Calculated properties

| Compound | Symmetry | System | Method | Remark | top zone-centre optical mode [cm-1] | experiment |
|---|---|---|---|---|---|---|
| rutile SnO2 | P42/mnm | - | PBEsol | without LO-TO splitting | 733 | highest zone-centre phonon 776 cm⁻¹ (rutile, single crystal, B2g, Raman) |
| CsZnPS4 | I-4 | - | PET-OMat-S+D3(BJ) (machine-learned potential) | without LO-TO splitting | 491 | - |
| trigonal yttrium indium nitride (Y2InN3) | P-3m1 | - | PBE | without LO-TO splitting | 548 | - |
| anti-NiAs-type NbN | - | biaxially strained by -2% in the (0001) plane | PBE | without LO-TO splitting | 654 | - |
| tetragonal Ga2AlP2N | I-4m2 | - | PBEsol | without LO-TO splitting | 513 | - |
| α-Mg3Sb2 | - | - | LDA | without LO-TO splitting | 251 | - |
| A15 V3Sb | - | - | PBE | without LO-TO splitting | 265 | - |
| zinc-blende ZnO | - | - | PBEsol | without LO-TO splitting | 384 | ZnO (P63mc): highest zone-centre phonon 552 cm⁻¹ (the silent B1 mode, at 10 K, by inelastic neutron scattering, on a single crystal) |
| L12 Pd3Lu | - | - | PBEsol | without LO-TO splitting | 183 | - |
| cubic BaF2 | - | - | PBEsol | without LO-TO splitting | 243 | highest zone-centre phonon 240.9 cm⁻¹ (fluorite, single crystal, 300 K, Raman spectroscopy) |
| 2H-CuScO2 | - | - | PET-OMAD-S (machine-learned potential) | without LO-TO splitting | 738 | - |
| ZnAl2Se4 | I-4 | - | PBEsol | without LO-TO splitting | 373 | - |
| orthorhombic Ru2CuAl intermetallic | Pmm2 | - | PBEsol | without LO-TO splitting | 354 | - |
| NaN3 | R-3m | +2% uniaxial strain along [11-20] | PBEsol | without LO-TO splitting | 2246 | - |
| anatase TiO2 | - | 3 GPa | Buckingham (force field) | without LO-TO splitting | 848 | TiO2 (anatase, I41/amd) at ambient pressure: highest zone-centre phonon 639 cm⁻¹ (powder, Raman) |
| orthorhombic vanadium molybdenum nitride (VMoN2) | Imm2 | - | PET-MAD-S 1.6 (machine-learned potential) | without LO-TO splitting | 599 | - |